formula; symmetry; system; lab value; functional; remark; result
F1 S1 Sm1; Amm2, No. 38; -; -; r2SCAN; -; Wulff shape elongation 1.04
I1 Li3 O1; Cmcm, No. 63; -; -; r2SCAN+D4; -; heat of formation -1.66 eV atom⁻¹
bridgmanite (MgSiO3); Pnma, No. 62; -; MgSiO3 (enstatite, Pbca): band gap 8.8 eV (300 K, normal-incidence specular reflectance); evGW0; -; calculated band gap 9.85 eV
Pb1 S2 Ta1; P-6m2, No. 187; -; -; PBE; -; "calculated density 8.42 g/cm3; ΔE vs. competing phases 5 meV atom⁻¹; cohesive energy 5.18 eV atom⁻¹; density of states at the Fermi level 0.36 per eV per atom"
Na3TlI4; Cmmm; -; -; r2SCAN+rVV10; -; net spin moment 0.00 μB/atom
Ca1 Ga2 O4; Cmcm, No. 63; -; Ca1 Ga2 O4 (P21/c): volume 13.29 Å³/atom (diffraction); r2SCAN; -; volume 10.3 Å3/atom
10^19.5 cm⁻³ Nb-doped WSe2 from growth at 700 °C and anion share 0.5; -; -; -; VASP (PBEsol); an upper limit; base-10 logarithm of the compensating charge per cubic centimeter 12
Ag1 Te2 Y1; P3m1, No. 156; wavelength: 10600; -; at 10600 nm, r2SCAN carried to HSE06's gap by Miller's rule; -; "maximum phase-matched d_eff at 10600 nm 29.19 pm/V; phase-matched figure of merit d_eff²/n³ at 10600 nm 37.92 pm²/V²; powder d_eff (λ = 10600 nm) 22.02 pm/V; largest second-harmonic d coefficient for all-parallel polarisations at a fundamental wavelength of 10600 nm 33.27 pm/V"
Al2 Ba1 Pt2; I4/mmm, No. 139; (103) slab; -; r2SCAN; -; surface energy per unit area 0.86 J/m^2
Al3 As1 Li2 O8; R-3m, No. 166; -; -; r2SCAN; -; "calculated density 3.86 g/cm3; ΔE vs. competing phases 35 meV atom⁻¹; cohesive energy 5.47 eV atom⁻¹"
BP doped to 10^16.3 cm⁻³ with beryllium, grown at 1100 °C in 10^−3 bar of hydrogen with the anion chemical potential a fraction 0.15 of the way from the anion-poor to the anion-rich limit, and subsequently annealed at 1100 °C; -; -; -; VASP (PBEsol with hybrid band edges); an upper limit; base-10 logarithm of the compensating charge per cubic centimeter 12
Ag3 Br6 Rh1; P2_1/c, No. 14; -; -; r2SCAN; -; net spin moment 0.00 μB/atom